Computed values

r²SCAN+SOC predicts that tetragonal dihafnium silicide (I4/mcm) (uniaxial [110] strain of +1%) has a volume of 18.6 Å³/atom.

r2SCAN gives cubic TiMnRhGe (F-43m) ((001) plane strained biaxially by -0.8%) a volume of 13.0 Å³/atom.

PBEsol gives trigonal Ga2AlAsSb2 (P3m1) a volume of 26.8 Å³/atom.

r2SCAN predicts that Nb3TiC2Ge2 (P3m1) has a volume of 14.1 Å³/atom.

HSE06+D3(BJ) gives triclinic AgC2Se2O6F6 (P-1) a volume of 15.3 Å³/atom.

HSE06 gives cubic MgNbOsGa (F-43m) a volume of 15.3 Å³/atom.

EAM (force field) predicts that B2 titanium monoaluminide has a volume of 17.9 Å³/atom.

PBEsol+D3(BJ) gives LiSrN (P42/mmc) a volume of 17.0 Å³/atom.

PET-OMAD-S (machine-learned potential) gives tetragonal CsNa2BN2 (I4/mmm) a volume of 16.5 Å³/atom.

r2SCAN gives hexagonal Nb3Co2In3 (P-62m) a volume of 17.3 Å³/atom.

r2SCAN gives rhombohedral MgLa2HfO6 (R-3) a volume of 13.1 Å³/atom.

r2SCAN predicts that monoclinic hafnium dioxide (P2_1/c) ((010) plane strained biaxially by -1%) has a volume of 11.2 Å³/atom. Measurements on unstrained HfO2 (P21/c) find a volume of 11.53 Å³/atom (diffraction).

HSE12s gives orthorhombic Zr2TaRu6Sn3 (Cmmm) a volume of 16.3 Å³/atom.

PET-OMat-S+D3(BJ) (machine-learned potential) predicts that Mg4AsPN6 (Cm) has a volume of 11.4 Å³/atom.

PBEsol predicts that monoclinic Rb2K2Ag2AsP (Pm) has a volume of 29.6 Å³/atom.

PBEsol gives trigonal NaKPdC2 (P3m1) a volume of 21.2 Å³/atom.